First-principles data

SrCdO2 (Pmmm)
functional: HSE06
V/N: 14.9 Å3/atom

CsYb2I5 (I4/mcm, tetragonal)
functional: r2SCAN+rVV10
V/N: 38.0 Å3/atom

MgVICl3 (C2/m, monoclinic)
functional: r2SCAN+U
V/N: 27.0 Å3/atom

LaMoN3 (Pna21, orthorhombic)
functional: r2SCAN+rVV10
V/N: 13.0 Å3/atom

Na2Li3B5O10 (P21/c)
functional: r2SCAN
V/N: 9.7 Å3/atom

ordered KBa0.5Sr0.5Sb (P-6m2, hexagonal)
functional: r2SCAN+rVV10
V/N: 36.5 Å3/atom

K2CrTcO6 (Fm-3m, cubic)
functional: r2SCAN+U
V/N: 11.5 Å3/atom

LiNiF3 (R-3, rhombohedral)
functional: r2SCAN+U
V/N: 10.2 Å3/atom

Cs2PbPdCl6 (Fm-3m, cubic)
functional: r2SCAN+rVV10
V/N: 29.7 Å3/atom

Na2WTcO6 (P21/c, monoclinic)
functional: r2SCAN+U
V/N: 11.2 Å3/atom

LiMnAs (P4/nmm, tetragonal)
functional: r2SCAN
V/N: 17.4 Å3/atom
measured: volume = 18.72 Å³/atom (diffraction)

PtGeBr6 (R-3, rhombohedral)
functional: r2SCAN+rVV10
V/N: 30.4 Å3/atom

RbFe2F6 (Imma, orthorhombic)
functional: PBE
V/N: 16.3 Å3/atom
measured: RbFe2F6 (Pnma): volume = 14.78 Å³/atom (296 K, diffraction)

alpha-aluminum fluoride
functional: HSE06
V/N: 11.3 Å3/atom
measured: volume = 10.90 Å³/atom (diffraction)

La3In (P63/mmc)
functional: r2SCAN
V/N: 33.0 Å3/atom
measured: La3In (Pm-3m): volume = 32.88 Å³/atom (diffraction)

GdNi2Al3 (P6/mmm, hexagonal)
functional: r2SCAN
V/N: 15.8 Å3/atom